Calculated properties

Crystal  Symmetry  System  Method  Remark  Result  experimental value
Bi$_{2}$O$_{2}$ClBr  P4mm, No. 99  -  MACE-MPA-0 (machine-learned potential)  doubtful: it relaxed to a cell whose proportions differ from the given one's by over 8%  formation energy from the elements -1.37 eV per atom  -
Ta2PdAuAl2  C2/m  -  EAM (force field)  doubtful: it relaxed to a cell whose proportions differ from the given one's by over 8%; without LO-TO splitting  highest optical phonon frequency at Γ 413 cm^-1  -
cesium indium bromide (CsIn$_{3}$Br$_{4}$)  Cmmm, No. 65  -  DFT-HSE06  -  calculated lowest direct bandgap 2.492 eV  -
Sb3AsN4O4  P1  -  DFT-HSE06  -  orientationally averaged effective hole mass (harmonic average) 2.503 m₀; mixing energy relative to SbNO and AsNO in the Cc structure 0.192 meV per atom  -
27R-SiC  R3m, No. 160  under uniaxial strain of +1.5% in the [1$\bar{1}$00] direction  DFT-HSE06  -  lattice constant a 3.106 Å; cell parameter along the c axis 67.79 Å; mass density 3.204 g cm⁻³; ⟨d$_{NN}$⟩ 1.886 Å; shortest Si–neighbor distance in the first coordination shell 1.885 Å; largest Si–ligand distance in the first coordination shell 1.899 Å  unstrained SiC (27R, R3m): a = 3.073, c = 67.86 Å, density 3.21 g/cm³
lanthanum niobium oxide (LaNbO$_{4}$)  P2/c, No. 13  in the LuNbO$_{4}$ lattice  DFT-PBEsol  -  static ε$_{r}$ 17.4  unstrained LaNbO4 (C2/c): static permittivity 19.3 (powder, microwave dielectric measurement)
In$_{4}$AlGaP$_{2}$Sb$_{4}$  P1, No. 1  -  DFT-PBEsol  -  formation energy from the elements -0.13 eV per atom  -
lithium cadmium tin bromide (Li$_{2}$CdSnBr$_{6}$)  R3, No. 146  -1.5% biaxial strain parallel to (10$\bar{1}$0)  MACE-MPA-0 (machine-learned potential)  -  mean atomic volume 28.2 Å³/atom  -
intermetallic Y$_{2}$ZnNi$_{3}$  R$\bar{3}$m, No. 166  -  DFT-HSE06  -  compression modulus 103 GPa  -
yttrium scandium gallium nitride (YSc$_{3}$GaN$_{5}$)  R3m, No. 160  -  DFT (LDA)  doubtful: it includes the strain energy of another functional's geometry  formation energy from the elements -1.82 eV per atom  -
Sr$_{3}$VAsO$_{8}$  R3m, No. 160  -  DFT-r2SCAN  -  mean atomic volume 14.0 Å³/atom  -
Cd$_{3}$SeTe$_{2}$  P$\bar{3}$m1, No. 164  -  DFT-HSE06  -  near-Fermi-level density of states (DOS, window half-width ≈ 0.2 eV) 0.201 states/eV per atom  -